1. Mn2N [Pnnm]: PBEsol+SOC density of electronic states g(E) within roughly 0.4 eV on either side of the Fermi level 0.761 states/eV per atom, max. atomic spin moment ms 2.119 Bohr magnetons, largest single-atom μ_orb (magnitude) 0.016 Bohr magnetons; vs experiment: Mn2N (orthorhombic, Pbcn): ordered moment = 1.6 μB (for Mn, 120 K)
2. BaSb2Al2O7 [R32], [11-20] axis strained uniaxially by +1.2%: PBEsol volume 17.1 Å³ per atom
3. AgPb2Br5 [C2/c], at 2 GPa: PBEsol volume 26.9 Å³ per atom; vs experiment: AgPb2Br5 (C2/c) at ambient pressure: volume = 29.22 Å³/atom (diffraction)
4. BaMgAg2V2O8 [P-3], [1-100] axis strained uniaxially by +1.5%: r²SCAN (remark: without LO-TO splitting) highest optical phonon frequency at Γ 878 cm-1
5. PrInSe2 [Amm2]: r²SCAN volume 26.0 Å³ per atom
6. CdHg2Zn3Te6 [P3m1]: PBEsol+U (remark: doubtful: the gap is so narrow that the bands may be crossed or inverted) theoretical minimum vertical band gap 0.065 eV
7. Si2CGe [Fmm2], [001] axis strained uniaxially by -2.4%: GFN1-xTB (tight binding) density of electronic states g(E) within roughly 0.2 eV on either side of the Fermi level 0.080 states/eV per atom, energy relative to the unstrained structure 4.015 meV atom⁻¹, tension-positive uniaxial stress -2.985 GPa
8. ReRh2 [Cmcm], under biaxial strain of +2% in the (010) plane, other dimensions fixed: r²SCAN frequency of the lowest Γ-point optical mode (negative values denote imaginary frequencies) 96.02 cm-1
9. CaAu2Si2 [Fmmm]: PBEsol volume 18.5 Å³ per atom; vs experiment: CaAu2Si2 (I4/mmm): volume = 18.70 Å³/atom (diffraction)
10. Cs2La2SSe3 [P3m1]: SevenNet-0+D3(BJ) (machine-learned potential) volume 34.6 Å³ per atom
11. TiMoCAs [P63mc]: HSE12+SOC theoretical bandgap 0.00 eV
12. SnTe2 [I4/mmm]: optB88-vdW density of electronic states g(E) within roughly 0.2 eV on either side of the Fermi level 0.612 states/eV per atom
13. Mg2Y3Sc [P4/mmm], -3% uniaxial strain along [100]: PET-OMAD-S (machine-learned potential) energy relative to the unstrained structure 1.274 meV atom⁻¹, tension-positive uniaxial stress -0.599 GPa
14. SrYGa2 [Amm2]: PBEsol room-temperature resistivity 78.3 uOhm cm
15. Pd3Mg2In [P-3m1]: OFR2 enthalpy of formation -0.67 eV/atom
16. ZrAuGa [F-43m]: HSE06 enthalpy of formation -0.63 eV/atom
17. Sc3Pb [Pm-3m]: PBEsol density of electronic states g(E) within roughly 0.2 eV on either side of the Fermi level 2.164 states/eV per atom, Fermi velocity averaged over the Fermi surface 1.711 10⁵ m/s, Voigt–Reuss–Hill shear modulus 27.39 GPa, E_Hill 72.04 GPa, stiffness matrix element C11 90.66 GPa, stiffness matrix element C12 51.93 GPa
18. PdCuIn4 [I422]: HSE06 (remark: doubtful: it includes the strain energy of another functional's geometry) enthalpy of formation -0.30 eV/atom
19. MgCd2STe2 [I-4m2]: PBEsol Debye temperature (elastic) 178.9 K
20. CaRhMnSi2 [I-4m2]: r²SCAN net magnetization 0.55 Bohr magnetons per atom
21. Cs2AsBr5 [I4mm]: SCAN+rVV10 volume 38.2 Å³ per atom
22. AlGaAs2O8 [I-4m2]: MACE-MPA-0 (machine-learned potential) maximum zone-centre vibrational frequency of the computational cell 886.0 cm-1
23. defect stannite ZnGa2Se4: r2SCAN+D3(BJ)-ATM theoretical bandgap 1.64 eV; vs experiment: band gap = 2.44 eV (defective stannite, single crystal, 0 K, temperature-dependent optical absorption)
24. ZnAlSbSe [R3m]: LDA (remark: doubtful: the gap is so narrow that the bands may be crossed or inverted) theoretical bandgap 0.10 eV